Computed values

Co3Ni4Cu (P2/m) by optB88-vdW → calculated band-gap energy 0.00 eV
TiReS2Se2 (P-6m2, hexagonal), lattice parameters set to WReS2Se2 values by PBE+D3(BJ) → calculated band-gap energy 0.00 eV
Ge3SiO8 (R-3) by HSE06@PBE → calculated band-gap energy 3.37 eV
Sc2InN3 (P-3m1, trigonal) by DFT (PBE) → calculated band-gap energy 1.03 eV
cubic perovskite calcium metastannate (Pm-3m, cubic) by HSE06@PBE → calculated band-gap energy 3.51 eV; vs measured: CaSnO3 (perovskite, Pnma): optical gap = 4.44 eV
SrIn2 (P6_3/mmc, hexagonal), -2% strain applied along the [1-100] axis by DFT (PBE) → calculated band-gap energy 0.00 eV
FeB-type titanium monosilicide (Pnma, orthorhombic), +0.5% strain applied along the [010] axis by r2SCAN meta-GGA → calculated band-gap energy 0.00 eV; vs measured: unstrained TiSi (Pnma): band gap = 0 eV (metallic, no gap)
W3MoTe8 (Imm2, orthorhombic) by DFT-LDA → calculated band-gap energy 0.72 eV
RuO4 (P-43n), at 2 GPa by rev-vdW-DF2 → calculated band-gap energy 2.20 eV
2H-tungsten(IV) selenide (P6_3/mmc, hexagonal), at a pressure of 4 GPa by LDA (VWN) → calculated band-gap energy 0.72 eV; vs measured: WSe2 (2H, P63/mmc) at ambient pressure: band gap = 1.3 eV (time-resolved ARPES)
SnGeSi14 (P-42m, tetragonal) by DFT-LDA → calculated band-gap energy 0.20 eV
cuprite red copper oxide by revTPSS → calculated band-gap energy 0.51 eV; vs measured: band gap = 2.17 eV